NbTiS4 in C2/m by SevenNet-0 (machine-learned potential) => volume 23 Å³/atom
Ta4CoNi3Si4 in Pmm2 by DFT (r2SCAN) => volume 15 Å³/atom
AgRuW2 in P4/mmm by DFT (r2SCAN) => volume 15 Å³/atom
GaInCu2O4 in R-3m by DFT (PBEsol) => volume 12 Å³/atom
Ag3SF2 in Immm by SevenNet-l3i5 (machine-learned potential) => volume 16 Å³/atom
Ag4Pt4ScY3 in Cm by DFT (PBEsol) => volume 19 Å³/atom
SnCuLa3Se7 in P63 by DFT (PBEsol) => volume 25 Å³/atom
AlIn4P4Sb in R3m, +1% uniaxial strain along [0001] by DFT (PBEsol) => volume 26 Å³/atom
C3H12GaN in R3m by BEEF-vdW => volume 10 Å³/atom; vs experiment: volume = 9.78 Å³/atom (150 K, diffraction)
AsTaO4 in P-4m2 by SevenNet-0 (machine-learned potential) => volume 11 Å³/atom
Co3Rh2 in I4/mmm by PET-OMat-S (machine-learned potential) => volume 12 Å³/atom
Mn4Pt3 in R3, at 10 GPa by hybrid DFT (HSE06) (remark: not the ground state; doubtful) => volume 15 Å³/atom
wolframite-type indium orthotantalate, -1% biaxial strain in the (010) plane by DFT (r2SCAN) => volume 12 Å³/atom; vs experiment: unstrained InTaO4 (P2/c): volume = 11.98 Å³/atom (diffraction)
Fe8PtCo2 in C2/m by MACE-MPA-0 (machine-learned potential) => volume 12 Å³/atom
C32H22CuN8O4S4 in P1, at 4 GPa by HSE06+D3(BJ) (remark: doubtful: the cell isn't fully relaxed) => volume 9 Å³/atom; vs experiment: C32H22CuN8O4S4 (P1) at ambient pressure: volume = 11.68 Å³/atom (293 K, diffraction)
Al4Ta2Sc in I4/mmm by DFT (PBEsol) => volume 17 Å³/atom